Calculated properties

Ti4VCN4 in Immm, -1.5% biaxial strain in the (001) plane
functional: GFN1-xTB (tight binding)
volume: 8.6 Å³ per atom

L12 MgAg<sub>3</sub>
functional: GGA-PBEsol
volume: 17.0 Å³ per atom
measured: volume = 17.34 Å³/atom (diffraction)